DFT results

DFT-PBE predicts that Li3TlTe3 (Pm-3m) (+0.5% biaxial strain in the (111) plane) has a density of states within about 0.2 eV of the Fermi level of 0.437 states/eV per atom, an energy relative to the unstrained cell of 0.140 meV/atom and a mean in-plane stress, positive in tension of 0.127 GPa. DFT (r2SCAN) predicts that Sr2HfTiO6 (Amm2) (remark: doubtful) has a mean electron effective mass of 2.82 electron masses. MACE-MPA-0 (machine-learned potential) gives L12 PtCu3 a volume of 13 Å³ per atom. DFT-PBEsol predicts that orthorhombic dinickel silicide (Pnma) (+1% uniaxial strain along [001]) has a volume of 11 Å³ per atom. In experiments on unstrained Ni2Si (Pnma), the volume is 10.92 Å³/atom (diffraction). DFT-PBEsol predicts that monoclinic Si8C3Ge5 (Pm) has a density of states within about 0.4 eV of the Fermi level of 0.161 states/eV per atom. DFT-PBEsol gives GeSi3O8 (P2/m) (-0.8% uniaxial strain along [100]) a theoretical smallest direct gap of 3.878 eV. optB86b-vdW predicts that orthorhombic Sn2PBr (Amm2) (at 1.5 GPa) (remark: doubtful) has a density of states within about 0.2 eV of the Fermi level of 0.059 states/eV per atom. MACE-MPA-0 (machine-learned potential) predicts that orthorhombic MgZn2S2Te (Imm2) has a formation energy of -0.8 eV per atom. GFN1-xTB (tight binding) gives trigonal platinum disulphide (P-3m1) (-1.6% biaxial strain in the (0001) plane) a volume of 16 Å³ per atom. As measured, unstrained PtS2 (P-3m1) has a volume of 18.26 Å³/atom (diffraction). MACE-MPA-0 (machine-learned potential) gives tetragonal HfWO4 (P4/mmm) a bulk modulus of 276 GPa. GW (G₀W₀@LDA) gives TiOF2 (P4/mmm) (at 3 GPa) a theoretical smallest direct gap of 4.368 eV. r2SCAN0 predicts that GaSc2N3 (P3m1) has a theoretical band gap of 4.2 eV. DFT-PBEsol gives cubic Pd3Ir (Pm-3m) (remark: without LO-TO splitting) a highest zone-center phonon frequency of 232 cm⁻¹. DFT (r2SCAN) predicts that monoclinic InScAlN3 (P2_1) has a hole mass (harmonic mean over directions) of 1.758 m_e. GW (G₀W₀@PBE) predicts that h-boron nitride (P6_3/mmc) (+1.6% uniaxial strain along [11-20]) has a theoretical smallest direct gap of 4.837 eV. As measured, BN (hexagonal (h-BN), P63/mmc) has a smallest direct gap of 6.45 eV (film, doped, 300 K, photocurrent excitation spectroscopy). Stillinger-Weber (force field) predicts that trigonal ordered ZnS0.5Se0.5 (P3m1) (P3m1 order with 12% unlike pairs) has a volume of 21 Å³ per atom. PET-OMat-S (machine-learned potential) gives orthorhombic Ta3VSe16I2 (F222) a shear modulus (Hill average) of 6.63 GPa and a Young's modulus (Hill average) of 17.47 GPa. DFT-PBE gives orthorhombic ordered Cd0.25Zn0.5Hg0.25Se0.5Te0.5 (Cmm2) a volume of 30 Å³ per atom. GLLB-SC gives hexagonal ordered AlSe0.5S0.5 (P-6m2) (+2.4% biaxial strain in the (0001) plane, other dimensions held) a theoretical smallest direct gap of 3.404 eV. PBE+D3(BJ) predicts that trigonal ordered LiGaSe1.5Te0.5 (P3m1) (on the lattice of In2Ga2Se3Te) has a density of states within about 0.2 eV of the Fermi level of 0.411 states/eV per atom. PET-OMat-S (machine-learned potential) predicts that K2MoCl6 (Fm-3m) (+1.5% biaxial strain in the (111) plane) has an energy relative to the unstrained cell of 0.815 meV/atom and a mean in-plane stress, positive in tension of 0.302 GPa. DFT-PBEsol predicts that hexagonal divanadium nitride (+0.5% uniaxial strain along [11-20]) has a density of states within about 0.2 eV of the Fermi level of 0.552 states/eV per atom, an energy relative to the unstrained cell of 0.285 meV/atom and a uniaxial stress, positive in tension of 1.858 GPa. hybrid DFT (HSE06) gives rhombohedral silver gallate (R-3m) (on the lattice of AgInO2) a theoretical band gap of 1.3 eV. Experimentally, unstrained AgGaO2 (β, cristobalite structure, Pna21) has a band gap of 2.18 eV. DFT (LDA) gives InGa2Sb3 (P63mc) a volume of 30 Å³ per atom. DFT-PBEsol predicts that cubic Ba2ZrSnO6 (Fm-3m) has a volume of 15 Å³ per atom. DFT (r2SCAN) gives cotunnite-type SrH2 (Pnma) a volume of 15 Å³ per atom. Measurements on it find a volume of 14.93 Å³/atom (293 K, diffraction). DFT (LDA) gives orthorhombic TaWSi4 (Cmmm) (-1.5% uniaxial strain along [001]) a density of states within about 0.2 eV of the Fermi level of 0.239 states/eV per atom. DFT-PBEsol predicts that a 2D form of ScSbTe3 (remark: doubtful) has an ionization potential of 4.5 eV. rev-vdW-DF2 predicts that SnCdTe2 (P-6m2) has a density of states within about 0.2 eV of the Fermi level of 0.218 states/eV per atom. DFT (LDA) gives hexagonal Au2AgIn (P-6m2) (at 0.5 GPa) a volume of 20 Å³ per atom. HSEsol gives monoclinic In3AsSb2 (Cm) (Cm order) (remark: doubtful: it includes the strain energy of another functional's geometry) an energy relative to the Imm2 order of -0.002 meV/atom. DFT (r2SCAN) predicts that tetragonal CdMnTe2 (P4/mmm) (remark: not the ground state; doubtful: it includes the strain energy of another functional's geometry) has a formation energy of -0.4 eV per atom.